DFT results

Compound & Space group & Case & Theory & Remark & Result & measured \\
\hline
ordered Sn0.125Ge0.75Si0.125 & R3m & - & GGA-PBEsol & - & volume 23.9 Å³/atom & - \\
TaTiSi2 & Cmmm & - & r2SCAN meta-GGA & doubtful & mean Fermi velocity 5.160 10⁵ m/s & - \\
CrVO3 & R3c & - & HSEsol & - & magnetic moment 0.20 μB/atom & - \\
Sc2AgTiN4 & P-6m2 & biaxial ε_∥ = -0.5%, (0001) plane & GGA-PBEsol & - & volume 12.7 Å³/atom & - \\
β-quartz SiO2 & - & +3% axial strain in the [0001] direction & r2SCAN meta-GGA & - & electron effective mass 0.52 m_e & SiO2 (amorphous): electron mass = 0.5 m_e (film, tunnelling effective mass, thermally grown thin oxide, Fowler-Nordheim tunnelling) \\
Au4In3Sn & Pmm2 & biaxial ε_∥ = -1.5%, (010) plane & GGA-PBEsol & doubtful: the k-mesh, or the interpolation on it, may be too coarse & density of states within about 0.2 eV of the Fermi level 0.326 states/eV per atom & - \\
gamma-Si3N4 & Fd-3m & [001]–[110] shear strain: +5.4% & GFN1-xTB (tight binding) & - & energy relative to the unstrained cell 16.86 meV/atom; shear stress 11.08 GPa & - \\
ZrP2 & Pnma & +3% axial strain in the [010] direction & r2SCAN meta-GGA & - & volume 17.1 Å³/atom & unstrained ZrP2 (Pnma): volume = 16.69 Å³/atom (diffraction) \\
KScSn2O6 & Amm2 & at the lattice parameters of KScTi2O6 & mBJ & - & electron effective mass 0.36 m_e & - \\
Hf3Nb3C4 & P3m1 & P = 5 GPa & MACE-MPA-0 (machine-learned potential) & - & volume 14.0 Å³/atom & - \\
FeNi3Si2 & P-3m1 & - & GGA-PBE & - & density 7.277 g/cm³; mean distance to the nearest neighbour 2.341 Å; lattice constant a 3.895 Å; lattice constant c 5.004 Å; mean distance from the Fe site to its 14 nearest neighbours 2.561 Å & - \\
LiCuF2 & P4/mmm & - & GGA-PBEsol & - & formation energy -1.78 eV/atom & - \\
Zr3C & R-3c & - & r2SCAN meta-GGA & - & volume 19.1 Å³/atom & - \\
Sc2SSe2 & P-6m2 & - & MACE-MPA-0 (machine-learned potential) & - & volume 25.5 Å³/atom & - \\
LuTaO4 & Cmmm & - & MACE-MPA-0 (machine-learned potential) & without LO-TO splitting & highest zone-center phonon 787 cm-1 & - \\
L10 CoPt & P4/mmm & spins alternating (110) planes & r2SCAN meta-GGA & - & magnetic moment 0.00 μB/atom & CoPt (P4/mmm): net moment = 1.2 μB/atom \\
TiWZn6 & P4/mmm & biaxial ε_∥ = +1%, (001) plane & GGA-PBE & - & density of states within about 0.2 eV of the Fermi level 0.358 states/eV per atom & - \\
HfTi2O6 & C222 & - & GGA-PBEsol & - & electron effective mass 1.25 m_e & - \\
TiAlC2 & P4/mmm & - & rev-vdW-DF2 & - & bulk modulus 217 GPa & - \\
Hf2CoNiSi2 & R3m & -0.5% axial strain in the [0001] direction & GGA-PBEsol & - & density of states within about 0.2 eV of the Fermi level 1.244 states/eV per atom; spin polarisation near the Fermi level -16.92 %; largest spin moment on one atom 0.269 μB; energy relative to the unstrained cell 0.215 meV/atom; uniaxial stress, positive in tension -0.729 GPa & - \\
HfSSe & C2/m & P = 1.5 GPa & HSE06 hybrid DFT & doubtful: the step to a band edge, which was taken from another method's bands, may not hold here & computed band gap 0.84 eV & - \\
ordered Mo0.5W0.5S2 & P-6m2 & biaxial ε_∥ = +0.5%, (0001) plane & GFN1-xTB (tight binding) & doubtful: it relaxed to a cell whose proportions differ from the given one's by over 8% & lowest optical phonon at the zone centre (negative if imaginary) 22.89 cm⁻¹ & - \\
TlCu2Br3 & Cmcm & - & MACE-MPA-0 (machine-learned potential) & - & formation energy -0.60 eV/atom & - \\
CdBr2 & - & atomically thin sheet, +1.5% in-plane biaxial strain & GGA-PBE & - & computed band gap 3.19 eV & - \\
W3MoS4Se4 & Pmm2 & at 0.5 GPa & rev-vdW-DF2 & - & lattice constant a 3.229 Å; lattice constant b 12.62 Å; lattice constant c 5.594 Å; density 7.951 g/cm³; mean distance to the nearest neighbour 2.478 Å; shortest distance from S to its first shell of neighbours 2.419 Å & - \\
HfNb3O8 & Immm & at the lattice parameters of HfTi3O8 & GGA-PBEsol & - & computed band gap 0.00 eV & - \\
FeMnNi & P3m1 & - & GGA-PBEsol & - & volume 10.2 Å³/atom & - \\
ScTaPb2 & Amm2 & - & GGA-PBE & - & density of states within about 0.4 eV of the Fermi level 0.729 states/eV per atom & - \\
YCrTeO6 & P-31c & - & PBE+U & - & formation energy -2.55 eV/atom & - \\
Sc2InN3 & Immm & +6.75% shear strain between [100] and [010] & HSE06 hybrid DFT & - & computed band gap 2.09 eV & - \\
ordered PbGeS0.5Se3.5 & Cm & at the lattice parameters of Sn2Ge2SSe7 & r²SCAN+rVV10 & - & computed band gap 0.00 eV & - \\
Fe3Rh & Fm-3m & - & MACE-MPA-0 (machine-learned potential) & - & lowest optical phonon at the zone centre (negative if imaginary) 187.5 cm⁻¹ & - \\